PET-OMAD-S+D3(BJ) (machine-learned potential) predicts that Hg2SnSiP4 in I-4, no. 82 (using the Hg2GeSiP4 cell parameters) has an elastic stiffness c44 of 39.05 GPa, a polycrystalline Poisson's ratio ν (Hill average) of 0.377, a speed of sound (longitudinal, polycrystalline) of 4.680 km s⁻¹, an isotropic aggregate VS of 2.081 km s⁻¹ and a Debye temperature (elastic) of 254.0 K. PET-OMat-S (machine-learned potential) gives Rh4AuPb3 in P4/mmm, no. 123 an elastic stiffness c44 of 27.53 GPa, a polycrystalline Poisson's ratio ν (Hill average) of 0.409, a speed of sound (longitudinal, polycrystalline) of 3.357 km s⁻¹, an isotropic aggregate VS of 1.314 km s⁻¹ and a Debye temperature (elastic) of 168.3 K. PET-OMat-S (machine-learned potential) predicts that YPd2P2 in P4/nmm, no. 129 has an elastic stiffness c44 of 26.92 GPa, a polycrystalline Poisson's ratio ν (Hill average) of 0.405, a speed of sound (longitudinal, polycrystalline) of 4.807 km s⁻¹, an isotropic aggregate VS of 1.924 km s⁻¹ and a Debye temperature (elastic) of 251.5 K. PET-OMat-S (machine-learned potential) predicts that ScZr4TiSi4 in P4/m, no. 83 has an elastic stiffness c44 of 103.3 GPa, a polycrystalline Poisson's ratio ν (Hill average) of 0.240, a speed of sound (longitudinal, polycrystalline) of 6.595 km s⁻¹, an isotropic aggregate VS of 3.855 km s⁻¹ and a Debye temperature (elastic) of 483.1 K. PET-OMat-S (machine-learned potential) predicts that Ba4Zn6TlCdSn8 in I-42m, no. 121 has an elastic stiffness c44 of 22.12 GPa, a polycrystalline Poisson's ratio ν (Hill average) of 0.307, a speed of sound (longitudinal, polycrystalline) of 3.105 km s⁻¹, an isotropic aggregate VS of 1.639 km s⁻¹ and a Debye temperature (elastic) of 180.2 K. PBEsol predicts that Pd6AuAg in P4/mmm, no. 123 has an elastic stiffness c44 of 83.82 GPa, a polycrystalline Poisson's ratio ν (Hill average) of 0.359, a speed of sound (longitudinal, polycrystalline) of 4.534 km s⁻¹, an isotropic aggregate VS of 2.125 km s⁻¹ and a Debye temperature (elastic) of 288.3 K. EAM (force field) gives Fe7Ni in I4/mmm, no. 139 an elastic stiffness c44 of 113.8 GPa, a polycrystalline Poisson's ratio ν (Hill average) of 0.307, a speed of sound (longitudinal, polycrystalline) of 5.732 km s⁻¹, an isotropic aggregate VS of 3.023 km s⁻¹ and a Debye temperature (elastic) of 443.0 K. Stillinger-Weber (force field) predicts that Hg2STe in I-42d has an elastic stiffness c44 of 19.31 GPa, a polycrystalline Poisson's ratio ν (Hill average) of 0.354, a speed of sound (longitudinal, polycrystalline) of 3.044 km s⁻¹, an isotropic aggregate VS of 1.445 km s⁻¹ and a Debye temperature (elastic) of 157.5 K. PET-OMat-S (machine-learned potential) gives HgZn4SSe4 in I-4m2, no. 119 an elastic stiffness c44 of 33.97 GPa, a polycrystalline Poisson's ratio ν (Hill average) of 0.305, a speed of sound (longitudinal, polycrystalline) of 3.962 km s⁻¹, an isotropic aggregate VS of 2.099 km s⁻¹ and a Debye temperature (elastic) of 241.5 K. SevenNet-0 (machine-learned potential) gives AgLaO2 in R-3m, no. 166 an elastic stiffness c44 of 10.30 GPa and a polycrystalline Poisson's ratio ν (Hill average) of 0.380. PET-MAD-S 1.6 (machine-learned potential) predicts that U2Nb in P6/mmm, no. 191 has an elastic stiffness c44 of 26.45 GPa, a polycrystalline Poisson's ratio ν (Hill average) of 0.401, a speed of sound (longitudinal, polycrystalline) of 3.184 km s⁻¹, an isotropic aggregate VS of 1.296 km s⁻¹ and a Debye temperature (elastic) of 164.2 K. optB88-vdW predicts that wurtzite HgTe in P63mc (on the lattice of CdTe) has an elastic stiffness c44 of 8.25 GPa, a polycrystalline Poisson's ratio ν (Hill average) of 0.390, a speed of sound (longitudinal, polycrystalline) of 2.666 km s⁻¹, an isotropic aggregate VS of 1.130 km s⁻¹ and a Debye temperature (elastic) of 114.6 K. Experimentally, unstrained HgTe (F-43m) has a Poisson's ratio of 0.344 (isotropic average of measured elastic constants) and a longitudinal speed of sound of 2.76 km/s (298 K). Experimentally, unstrained HgTe (sphalerite, F-43m) has a Debye temperature of 144 K (0 K). EAM (force field) gives CoNiCu2 in P-6m2, no. 187 an elastic stiffness c44 of 48.06 GPa, a polycrystalline Poisson's ratio ν (Hill average) of 0.295, a speed of sound (longitudinal, polycrystalline) of 4.964 km s⁻¹, an isotropic aggregate VS of 2.676 km s⁻¹ and a Debye temperature (elastic) of 394.0 K. PET-OMat-S (machine-learned potential) gives NaNbS2 in P-6m2, no. 187 an elastic stiffness c44 of 30.92 GPa, a polycrystalline Poisson's ratio ν (Hill average) of 0.280, a speed of sound (longitudinal, polycrystalline) of 5.688 km s⁻¹, an isotropic aggregate VS of 3.146 km s⁻¹ and a Debye temperature (elastic) of 396.0 K. HSE12+SOC gives B2 MgY an elastic stiffness c44 of 48.30 GPa, a polycrystalline Poisson's ratio ν (Hill average) of 0.244, a speed of sound (longitudinal, polycrystalline) of 4.933 km s⁻¹, an isotropic aggregate VS of 2.871 km s⁻¹ and a Debye temperature (elastic) of 313.3 K. As measured, it has a C44 of 39 GPa. PBEsol gives Ba2Zr2O5 in P4/mmm, no. 123 an elastic stiffness c44 of 61.65 GPa, a polycrystalline Poisson's ratio ν (Hill average) of 0.242, a speed of sound (longitudinal, polycrystalline) of 5.892 km s⁻¹, an isotropic aggregate VS of 3.437 km s⁻¹ and a Debye temperature (elastic) of 451.4 K. PET-OMat-S (machine-learned potential) predicts that Ba4Ir4Ga2SiGe in I4mm, no. 107 has an elastic stiffness c44 of 30.02 GPa, a polycrystalline Poisson's ratio ν (Hill average) of 0.223, a speed of sound (longitudinal, polycrystalline) of 3.449 km s⁻¹, an isotropic aggregate VS of 2.060 km s⁻¹ and a Debye temperature (elastic) of 224.5 K. PET-OMat-S (machine-learned potential) predicts that Na3Ca3Sb2Bi in P-62m has an elastic stiffness c44 of 22.32 GPa, a polycrystalline Poisson's ratio ν (Hill average) of 0.236, a speed of sound (longitudinal, polycrystalline) of 3.782 km s⁻¹, an isotropic aggregate VS of 2.224 km s⁻¹ and a Debye temperature (elastic) of 236.6 K. MACE-MPA-0 (machine-learned potential) predicts that LaReIn5 in P4/mmm has an elastic stiffness c44 of 47.27 GPa, a polycrystalline Poisson's ratio ν (Hill average) of 0.258, a speed of sound (longitudinal, polycrystalline) of 3.670 km s⁻¹, an isotropic aggregate VS of 2.096 km s⁻¹ and a Debye temperature (elastic) of 236.6 K. MACE-MPA-0 (machine-learned potential) predicts that Mo4GeC2As in P-6m2, no. 187 has an elastic stiffness c44 of 107.8 GPa, a polycrystalline Poisson's ratio ν (Hill average) of 0.320, a speed of sound (longitudinal, polycrystalline) of 6.352 km s⁻¹, an isotropic aggregate VS of 3.267 km s⁻¹ and a Debye temperature (elastic) of 465.8 K. MACE-MPA-0 (machine-learned potential) predicts that BiAsO4 in I41/amd, no. 141 has an elastic stiffness c44 of 34.77 GPa, a polycrystalline Poisson's ratio ν (Hill average) of 0.342, a speed of sound (longitudinal, polycrystalline) of 4.872 km s⁻¹, an isotropic aggregate VS of 2.390 km s⁻¹ and a Debye temperature (elastic) of 325.8 K. MACE-MPA-0 (machine-learned potential) predicts that Sb3Te3O in P63/m, no. 176 has an elastic stiffness c44 of 4.60 GPa, a polycrystalline Poisson's ratio ν (Hill average) of 0.364, a speed of sound (longitudinal, polycrystalline) of 2.935 km s⁻¹, an isotropic aggregate VS of 1.357 km s⁻¹ and a Debye temperature (elastic) of 145.0 K. PBEsol predicts that AuZn2Sn in P4/mmm has an elastic stiffness c44 of -4.20 GPa. PET-OMAD-S (machine-learned potential) gives Ti5NbC3 in P31m, no. 157 an elastic stiffness c44 of 34.78 GPa, a polycrystalline Poisson's ratio ν (Hill average) of 0.294, a speed of sound (longitudinal, polycrystalline) of 6.709 km s⁻¹, an isotropic aggregate VS of 3.623 km s⁻¹ and a Debye temperature (elastic) of 510.9 K.